SnSiO4 in Cmmm, Pm order with 67% unlike pairs by HSE06 hybrid DFT (remark: doubtful: it includes the strain energy of another functional's geometry) → energy per atom referenced to the Pmn21 atomic arrangement -10.57 meV per atom
GaAlNAs in P3m1 by SevenNet-0 (machine-learned potential) (remark: without LO-TO splitting) → highest phonon wavenumber at q = 0 (without LO–TO splitting) 600 cm⁻¹
bismuth orthoniobate in P2/m, constrained to the BiVO4 lattice by DFT (PBEsol) → mean nearest-neighbor separation 2.001 Å, average distance from the Nb site to its 6 nearest neighbors 1.975 Å
lutetium indium gallium oxide LuInGa2O6 in Cm by MACE-MPA-0 (machine-learned potential) → lowest zone-center optical phonon frequency (negative if imaginary) 50.99 cm⁻¹
6H-zinc monoselenide in P6_3mc, under uniaxial strain of +3% in the [1-100] direction by HSE06+D3(BJ) → theoretical band-gap energy 2.40 eV; vs measured: unstrained ZnSe (F-43m): band gap = 2.8 eV (bulk)
AuSn4 intermetallic in Ccce by DFT-LDA → enthalpy of formation -0.12 eV per atom; vs measured: AuSn4 (η, Aea2): formation enthalpy = -38.7 kJ/mol, or -0.0802 eV/atom (273 K)
ordered AlP0.5As0.5 in R3m by DFT (PBEsol) → ΘD (elastic) 442.9 K
CsCu4Se3 in P4/mmm, on the lattice of CsAu4Se3 by r2SCAN meta-GGA → DOS at EF 0.466 states/eV per atom
GeSSe in P3m1 by PET-OMAD-S+D3(BJ) (machine-learned potential) → atomic volume 19.4 A^3/atom
Zr2TlC in P63/mmc by DFT (PBEsol) → unit cell dimension a 3.340 Å, cell parameter along the c axis 14.87 Å, density 9.221 g/cm^3, mean nearest-neighbor separation 2.500 Å, minimum first-shell coordination distance d_min of C 2.283 Å, first-shell C bond distance (max.) 2.283 Å; vs measured: a = 3.36, c = 14.79 Å (Cr2AlC type (H-phase)), density = 9.17 g/cm³ (M2AX (211 MAX phase), theoretical density from lattice parameters)
vanadium trichloride in R-3, P = 2 GPa by PBE+D3(BJ) → atomic volume 20.3 A^3/atom; vs measured: VCl3 (R-3) at ambient pressure: volume = 22.62 Å³/atom (diffraction)
CsSbP2O8 in P-3 by DFT-LDA → theoretical band-gap energy 3.14 eV